At the PBE level, MgZn₃O₄ (space group P3m1) ((0001) in-plane biaxial strain of -1%) shows an ε_zz (z normal to the (0001) plane) of 0.950 %.
At the r2SCAN level, NbTaO₄ (space group Pmn2₁) shows a D(E) averaged from about 0.4 eV below to about 0.4 eV above E_F of 0.415 states/eV per atom.
At the PBEsol level, Cu2ScGaO4 (space group Imm2) shows a cell volume per atom of 11.8 A^3/atom.
At the PET-OMAD-S (machine-learned potential) level, wurtzite AlSb (space group P6₃mc) shows a C44 of 23.04 GPa.
According to PBE, TiNbAlC (space group P3̄m1) ((0001) in-plane biaxial strain of -0.75%) has an ε_zz (z normal to the (0001) plane) of 0.430 %.
According to PBE, ScPb2PTe6 (space group Fm-3m) (remark: doubtful: it includes the strain energy of another functional's geometry) has a heat of formation of -0.02 eV/atom.
According to r2SCAN, Nb4AsP3 (space group C2) (+2.4% uniaxial strain along [010]) has a computed band-gap energy of 0.00 eV.
At the TPSS level, InAl₂N₂As (space group P3m1) shows a D(E) averaged from about 0.2 eV below to about 0.2 eV above E_F of 0.131 states/eV per atom.
At the PBE level, Ge₅Si₂C₃ (space group R3m) ([0001]–[112̄0] shear strain: +2.4%) shows a computed band-gap energy of 0.00 eV.
According to r2SCAN, Ag2CO3 (space group C2/m) has an orientationally averaged effective hole mass (harmonic average) of 1.497 m0.
According to EAM (force field), bcc Fe (space group Im-3m) (at 6 GPa) has a cell volume per atom of 11.4 A^3/atom. As measured, Fe (Im-3m) at ambient pressure has a volume of 11.76 Å³/atom (298 K, diffraction).
At the PBE+SOC level, a 2D sheet of SnGeTe₂ (remark: doubtful) shows an electron affinity χ of 3.22 eV.
According to PBE, Ba2GaTaO6 (space group P4/mmm) has a heat of formation of -2.71 eV/atom.
According to GW (G₀W₀@PBE), NaCl-type SrTe has a computed E_g^dir of 3.490 eV. In the lab, it shows a smallest direct gap of 3.6 eV (optical spectroscopy).
At the LDA level, ZnGeO2 (space group Cmc21) shows an effective mass of electrons of 0.35 m0.
According to PBE, ZnSnO₃ (space group R3c) (under biaxial strain of +3% in the (0001) plane, other dimensions fixed) has a lowest optical phonon frequency at Γ (imaginary shown as negative) of 80.26 1/cm.
According to HSE06@PBE, W3MoO12 (space group P4) (-3% biaxial strain in the (001) plane, other dimensions held) has a computed band-gap energy of 2.61 eV.
According to PBEsol, CsPtGe₃ (space group I4mm) has a cell volume per atom of 22.2 A^3/atom.
At the PBE level, Sc8InGaAl2N12 (space group P-1) shows a lowest optical phonon frequency at Γ (imaginary shown as negative) of 117.1 1/cm.
According to PBE+D3(BJ), MoSeS (space group C2/m) has an orientationally averaged effective hole mass (harmonic average) of 0.834 m0.
According to PET-OMAD-S (machine-learned potential), Al₆PAs₃Sb₂ (space group Cm) (remark: without LO-TO splitting) has a maximum zone-center phonon frequency (no LO-TO splitting) of 403 1/cm.
At the PBE level, WTiV₂O₈ (space group C2/m) shows a magnetic moment per atom of 0.31 Bohr magnetons per atom.
At the PBEsol level, GeSiO₄ (space group I4₁md) (remark: doubtful: it includes the strain energy of another functional's geometry) shows a heat of formation of -2.27 eV/atom.
According to PBE, L12 Au₃Ni (at 2 GPa) has an avg. Fermi velocity v_F of 4.498 10⁵ m/s.
According to HSE06@PBE, wurtzite MgSe (space group P6₃mc) has a computed E_g^dir of 3.565 eV. In the lab, MgSe (zinc blende, F-43m) shows a band gap of 4.05 eV (300 K).
According to vdW-DF-cx, La₂NiO₄ (space group Fmmm) has a largest local spin magnetic moment μ_spin of 1.150 μ_B. In the lab, La2NiO4 (P42/ncm) shows an ordered moment of 1.7 μB (for Ni, roughly).
According to HSE06@PBE, SnHf₂SiO₈ (space group Imm2) has a computed band-gap energy of 4.37 eV.
According to PBEsol, Mo3Pd (space group Pm-3m) (remark: doubtful) has an avg. Fermi velocity v_F of 5.658 10⁵ m/s.
According to PBE+D3(BJ), TaSe₂ (space group R3̄m) (with the lattice vectors of TaS₂) has a computed band-gap energy of 0.00 eV. When unstrained TaSe2 (P63/mmc) is measured, the band gap is 0 eV (a metal, no gap).
At the PBE level, Ni₃S₂ (space group R32) ((0001) in-plane biaxial strain of -3%) shows a D(E) averaged from about 0.2 eV below to about 0.2 eV above E_F of 0.416 states/eV per atom, an E_strain of 22.35 meV per atom and a direction-averaged in-plane stress σ_ip (positive for tension) of -9.220 GPa.
At the PET-MAD-S 1.6 (machine-learned potential) level, GaB₃P₄ (space group P4̄3m) shows a cell volume per atom of 13.6 A^3/atom.
According to LAK, TaVO₄ (space group P2₁/c) has a largest local spin magnetic moment μ_spin of 1.868 μ_B.